| Crystal | Space group | System | experiment | Method | Computed energy gap [eV] |
|---|---|---|---|---|---|
| triclinic AlSCl | P-1 | - | - | HSE06+D3 | 5.13 |
| rhombohedral CdBe3SeTe3 | R3m | at 2 GPa | - | revPBE0 | 3.48 |
| LiNbOsGe | F-43m | - | - | HSE03 | 0.76 |
| hexagonal RbScO2 | P6_3/mmc | at 6 GPa | - | TPSSh | 4.55 |
| monoclinic ScVO4 | P2/c | - | ScVO4 (I41/amd): optical gap = 3.49 eV (77 K, lowest band of the luminescence excitation spectrum) | DFT (PBEsol) | 1.86 |
| orthorhombic LaYCu2Ga6 | Amm2 | - | - | BLYP | 0.00 |
| half-Heusler TiCoAs | F-43m | at 8 GPa | - | DFT (PBEsol) | 1.40 |
| HfS2 | R-3m | at 1.5 GPa | HfS2 (1T octahedral layered, P-3m1) at ambient pressure: band gap = 1.96 eV | GW (G₀W₀@r2SCAN) | 1.89 |
| cubic NaLaRuH6 | F-43m | shear strain of +2.25% between the [001] and [110] directions | - | HISS | 4.34 |
| cubic CsK2P | Fm-3m | - | - | r2SCAN meta-GGA | 1.79 |
| rhombohedral Al4P2AsSb | R3m | - | - | HSE06 hybrid DFT | 0.86 |
| orthorhombic Hf2ZrGa3 | Cmmm | ε_biax = +2.25% in the (001) plane | - | DFT (PBEsol) | 0.00 |